Calculated properties

formula, space group, functional, remark, volume [Å3/atom], lab value
ordered La4AlSbSe1.5S0.5, C2/m, GGA-PBEsol, -, 29.5, -
W2Ru2Cu3Ni, Fmmm, MACE-MPA-0 (machine-learned potential), -, 13.3, -
UPS, P4/nmm, GGA-PBEsol, -, 17.8, volume 19.34 Å³/atom (diffraction)
Cs2Rb2Na4SeS3, I4mm, GGA-PBEsol, -, 29.1, -
Zn2CdHg4STe6, Cm, HSE, -, 31.9, -
ordered Hf2.5Zr0.5Ir2Cu, C2/m, GGA-PBEsol, doubtful: it relaxed to a cell whose proportions differ from the given one's by over 8%, 16.9, -
In4Sn4BiSb3, P3m1, GGA-PBEsol, -, 28.5, -
NiCu3Al6, P3m1, EAM (force field), -, 15.9, -
W8Ru, I4/mmm, r²SCAN, -, 15.7, -
MgZn4S4Se, Imm2, GGA-PBEsol, -, 20.5, -
HgZn2SSe2, P1, SG4, -, 23.2, -
La3YPo4, Pm-3m, HISS, -, 35.1, -